Simulation summary

* In$_{3}$Ga$_{3}$Se$_{4}$Te$_{2}$ (Cm), two-dimensional crystal, layer number N = 1: HSE06@PBE E$_{vac}$ − E$_{CBM}$ 3.8 eV
* ordered Sb$_{2}$Se$_{2.5}$S$_{0.5}$, two-dimensional crystal: LDA E$_{vac}$ − E$_{CBM}$ 4.9 eV
* indium phosphide (InP), (110) surface plane, thickness t = 8.3 Å: PBEsol E$_{vac}$ − E$_{CBM}$ 4.0 eV; vs experiment: electron affinity 4.4 eV ((110) face, derived from the photoelectric threshold)
* Si$_{2}$GeC (010) (Cm), thickness t = 3.4 Å: optB88-vdW E$_{vac}$ − E$_{CBM}$ 4.0 eV
* Na$_{2}$BiSbO$_{4}$ (100) (C2), thickness t = 5.9 Å: PBE+D3 E$_{vac}$ − E$_{CBM}$ 3.3 eV
* SnGeS2, sheet: PBE0@PBE E$_{vac}$ − E$_{CBM}$ 3.3 eV
* cadmium telluride (CdTe), (110) surface plane, thickness t = 13.8 Å: r2SCAN E$_{vac}$ − E$_{CBM}$ 3.8 eV; vs experiment: CdTe (F-43m): electron affinity 4.28 eV (p-type)
* ordered Cd$_{0.4}$Zn$_{0.6}$S$_{0.6}$Se$_{0.4}$ (11$\bar{2}$0) (R3m), thickness t = 8.0 Å: revTPSS E$_{vac}$ − E$_{CBM}$ 3.8 eV